At the DFT-r2SCAN level, hexagonal WAl<sub>5</sub>(10-10) (#182) (4.2 Å thick layer) shows a work function of 4.57 eV. As measured, Ca (Fm-3m) has a work function of 2.87 eV (photoelectric). At the DFT-PBEsol level, α-Ca(110) (5.8 Å thick layer) shows a work function of 2.84 eV. Experiment gives Sn (I41/amd) a work function of 4.42 eV. According to DFT-PBE, the (110) surface of white tin (Sn) (6.3 Å thick layer) has a work function of 4.05 eV. According to vdW-DF, the (010) surface of PdNiGe2 (P21/m) (3.5 Å film) has a work function of 4.80 eV. Measurements on ZrN (Fm-3m) find a work function of 3.9 eV. At the DFT (LDA) level, hexagonal ZrN(10-10) (#194) (5.5 Å thick layer) shows a work function of 3.66 eV. According to DFT-PBEsol, the (10-10) surface of Ni2P (P-62m) (10.1 Å film) has a work function of 5.05 eV. Experiment gives VO2 (P21/c) a work function of 4.81 eV. At the DFT-PBEsol level, rutile VO<sub>2</sub>(100) (9.1 Å thick layer) shows a work function of 5.75 eV. At the revPBE level, trigonal NbAlMo(11-20) (#156) (9.0 Å thick layer) shows a work function of 4.01 eV. At the DFT-PBE level, orthorhombic HfPdSi(010) (#62) (3.9 Å thick layer) shows a work function of 4.49 eV. According to DFT-PBE, monoclinic NaHfGa<sub>8</sub>(010) (#12) (9.0 Å thick layer) has a work function of 3.83 eV. At the DFT-PBE level, monoclinic LiNiO<sub>2</sub>(100) (#12) (7.2 Å thick layer) shows a work function of 6.51 eV. At the DFT-PBEsol level, a film with its surfaces parallel to the (11-20) planes of Ta<sub>2</sub>AsP (thickness ≈ 10 Å) shows a work function of 4.28 eV. At the DFT (LDA) level, orthorhombic HfPtSi<sub>2</sub>(010) (#26) (6.8 Å thick layer) shows a work function of 3.64 eV. According to DFT (LDA), the (11-20) surface of TaNbC2 (P-6m2) (7.4 Å film) has a work function of 4.42 eV. According to DFT-r2SCAN, orthorhombic ZrTi<sub>4</sub>N<sub>5</sub>(001) (#71) (22.9 Å thick layer) has a work function of 2.90 eV. According to DFT-PBEsol, the (110) surface of TaRe2 (I4/mmm) (6.7 Å film) has a work function of 4.72 eV.